When rocksalt tantalum monocarbide (space group Fm-3m) (+4.5% strain along [110], no Poisson relaxation) is calculated with LDA, the calculated E_g is 0.00 eV.
When trigonal ordered Cd0.125Zn0.875S0.5Se0.5 (space group P3m1) is calculated with Stillinger-Weber (force field), the elastic modulus C44 is 31.81 GPa, the Voigt-Reuss-Hill Poisson ratio ν_VRH is 0.315, the aggregate compressional wave velocity V_P is 5.030 km/s, the transverse elastic wave velocity in the polycrystal is 2.613 km/s and the θ_D^el is 311.2 K.
When monoclinic BrClH4O2V (space group Cm) is calculated with PBEsol+SOC (remark: not the ground state; doubtful: the cell and its end members may not have kept one structure), the ΔH_mix relative to VH4O2Cl2 (C2/m) and VH4O2Br2 (C2/m) is 2.812 meV/atom.
We ran PBE0 on orthorhombic In6PSb5 (space group C222) and found that its calculated E_g is 0.91 eV.
We ran r2SCAN-L on monoclinic ordered Mg0.5Hg0.5Te (space group C2/m) (remark: doubtful: the gap is so narrow that the bands may be inverted) and found that its hole effective mass m_h* harmonically averaged over directions is 0.620 mₑ.
We ran HSE on tetragonal silver copper indium selenide (AgCuIn2Se4) (space group I-4) (sheared by +3% between the [001] and [100] axes) and found that its calculated minimum vertical band gap is 0.815 eV, its E_strained − E_unstrained is 2.017 meV/atom and its τ is 0.814 GPa. When AgCuIn2Se4 (alloy, I-42d) is measured, the band gap is 1.09 eV (film, 300 K, optical transmission).
When MgCuAl (space group Cmcm) is calculated with HSE, the DOS near E_F (about ±0.2 eV) is 0.254 states/eV per atom.
When monoclinic AsGaIn2P2 (space group Cm) is calculated with GGA-PBEsol, the average volume per atom is 24.4 A^3/atom.
When trigonal ordered Mg0.5Cd0.5S0.5Se0.5 (space group P3m1) (at 1 GPa) is calculated with HSE, the calculated minimum vertical band gap is 2.264 eV.
When tetragonal hafnium zinc silicide (HfZn2Si) (space group P4/mmm) is calculated with optB88-vdW, the DOS near E_F (about ±0.2 eV) is 0.327 states/eV per atom and the average electron speed at the Fermi level is 7.344 10⁵ m/s.
When cubic ordered Mo0.75W0.25O2 (space group Pm-3m) is calculated with HSE (remark: doubtful: the cell and its end members may not have kept one structure), the ΔH_mix relative to MoO2 (Fm-3m) and WO2 (Fm-3m) is -106.4 meV/atom.
We ran r2SCAN+SOC on tetragonal Mg-Sm-Y compound MgSm2Y (space group P4mm) and found that its DOS near E_F (about ±0.2 eV) is 2.434 states/eV per atom, its largest atomic spin magnetic moment is 5.676 Bohr magnetons and its maximum absolute m_orb over all atomic sites is 0.732 Bohr magnetons.
When rhombohedral mercury tin fluoride (HgSnF6) (space group R-3) is calculated with r²SCAN, the average volume per atom is 15.1 A^3/atom.
When cubic palladium monogermanide (space group P213) is calculated with rMS-RPBEl, the E_form is -0.42 eV atom⁻¹.
We ran LDA on triclinic barium yttrium bismuth oxide (Ba4Y3BiO10) (space group P1) (remark: doubtful: it includes the strain energy of another functional's geometry) and found that its E_form is -3.09 eV atom⁻¹.
When BeCdZn2S4 (space group Amm2) is calculated with GGA-PBEsol, the average volume per atom is 19.2 A^3/atom.
When HfNiBi (space group F-43m) is calculated with LDA, the DOS near E_F (about ±0.2 eV) is 0.614 states/eV per atom and the average electron speed at the Fermi level is 4.685 10⁵ m/s.
We ran LDA on tetragonal zirconium vanadium nitride (ZrV2N3) (space group P4/mmm) and found that its magnetization M is 0.03 Bohr magnetons per atom.
When Mg5GaSn (space group P4/mmm) is calculated with OFR2, the average volume per atom is 21.4 A^3/atom.
When rhombohedral Hf-Nb-Au compound Hf3Nb3Au2 (space group R32) is calculated with PET-OMAD-S (machine-learned potential), the E_form is -0.26 eV atom⁻¹.
We ran r²SCAN on monoclinic strontium mononitride (space group C2/m) and found that its E_form is -0.65 eV atom⁻¹.
We ran r2SCAN+SOC on Sc8In (space group I4/mmm) and found that its calculated E_g is 0.00 eV.
We ran PET-OMAD-S (machine-learned potential) on In4PN2Sb (space group Pm) and found that its compression modulus is 78 GPa.
We ran HSE on tetragonal lutetium scandium vanadium oxide (LuScV2O8) (space group I-4) (remark: without LO-TO splitting) and found that its maximum zone-center phonon frequency (no LO-TO splitting) is 870 cm⁻¹.